Crystal; Symmetry; System; Method; Calculated energy band gap [eV]; measured
orthorhombic Fe3SiO; Cmcm; -; HSE06; 0.00; -
hexagonal Sc3GeN2; P6_3/mmc; at a pressure of 6 GPa; HSE06; 0.00; -
orthorhombic Al4CO4; Cmc2_1; under biaxial strain of +2% in the (001) plane; M06-HF; 10.21; -
triclinic V2WSiGe5; P1; under uniaxial strain of -3.6% in the [010] direction; r2SCAN; 0.00; -
tetragonal Cu2GeAs2; I-42d; -; OFR2; 0.00; -
α-PbO2-type GeO2; Pbcn; -; HSE06; 4.10; GeO2 (rutile, P42/mnm): band gap = 4.68 eV
monoclinic SbTeSe4; C2/m; ordered, space group C2/m; OFR2; 0.00; -
tetragonal KLaSn2O6; P4/mmm; -; WC; 1.39; -
triclinic BaAgAuSiTe3Se; P1; -; TASK; 1.20; -
tetragonal MgBeZn2Se4; I-42m; -; HSE06; 3.15; -
Co2PtAl3; P4/mmm; -; HSE12; 0.00; -
Mo3Fe; Pm-3n; -; r²SCAN+rVV10; 0.00; -
monoclinic Te4As3PSe2; Cm; same cell size and shape as Te4As3PS2; r²SCAN+D3(BJ); 0.36; -
NiAgCu2; P2/m; -1% biaxial strain in the (100) plane; r2SCAN; 0.00; -
rhombohedral PtCo3Ni; R3m; under uniaxial strain of -0.75% in the [010] direction; PBEsol+DMFT; 0.00; -
In2Ga3As3Sb2; R3m; +1.5% uniaxial strain along [0001]; r2SCAN; 0.00; -
rhombohedral CdSe; R3m; -; HSE06; 1.54; CdSe (hexagonal): band gap = 1.75 eV (direct, A valence band)
monoclinic ordered Mg0.25Cd0.75Se; C2/m; under uniaxial strain of +2% in the [100] direction; PBEsol; 0.00; -
orthorhombic PbZn2SnS4; Pmmm; same cell size and shape as PbCd2SnS4; optPBE-vdW; 0.00; -
CsKPdSi2; P-6m2; -; HSE12; 1.15; -
C5H4N2O3S2; P-1; at 2 GPa; HSEsol; 2.94; -
monoclinic ordered HfS0.5Se1.5; Pm; -; LC-ωPBE; 5.66; HfS0.5Se1.5 (alloy, P-3m1): band gap = 1.35 eV (300 K, optical absorption edge)
hexagonal Nb2Cu; P6_3/mmc; at a pressure of 5 GPa; r2SCAN; 0.00; -
rhombohedral NaLi2MoF6; R-3; -; MS1; 3.07; -
rhombohedral CoPd3Pt3; R3m; same cell size and shape as CoPd3Ni3; PBEsol; 0.00; -
trigonal Ni5Ag3In4; P3m1; under uniaxial strain of +3% in the [11-20] direction; PBEsol; 0.00; -
hexagonal SnZnSSe; P6_3mc; -; LDA; 0.87; -
FeBiO; R-3m; -; r2SCAN; 0.00; -
V2Se; P4/nmm; -; LDA; 0.00; -
triclinic C6H11NSe5; P1; at a pressure of 2 GPa; TPSSh; 2.10; -
orthorhombic ordered Mo0.25W0.75Te2; Imm2; under biaxial strain of +1% in the (010) plane; r²SCAN+rVV10; 0.84; -
triclinic C7H10O5; P1; -; evGW@r²SCAN; 9.13; -